Calculated properties

Task: estimate the HSE06 result for Ge2 Si3(001) in C2/c (film thickness: 9.3 Å, termination: H).
Answer: calculated band gap 2.01 eV

Task: estimate the HSE06 result for CrRh8 in I4/mmm.
Answer: calculated band gap 0.00 eV

Task: estimate the HSE06 result for As2 Au1 In1(010) in C2/m (film 3.7 angstroms in thickness).
Answer: calculated band gap 0.59 eV

Task: estimate the HISS result for the (11-20) surface of SrLa2P in R3m (4.1 Å film).
Answer: calculated band gap 0.00 eV

Q: What does r2SCAN+D3(BJ) give for P2 Zn1 in Pna2$_1$?
A: The calculated band gap is 1.64 eV.
When P2 Zn1 (P43212) is measured, the band gap is 2.1 eV (single crystal, indirect gap).

Task: estimate the HSE06 result for Ir1 Mg1 Zn1(110) in I4mm (film 8.9 angstroms in thickness).
Answer: calculated band gap 0.00 eV

Q: What does HSE06 give for Au1 In1 Zr1 in P6$_3$mc?
A: The calculated band gap is 0.00 eV.

Task: estimate the HISS result for Hf5 Rh4 Zn1 in P4/mmm.
Answer: calculated band gap 0.00 eV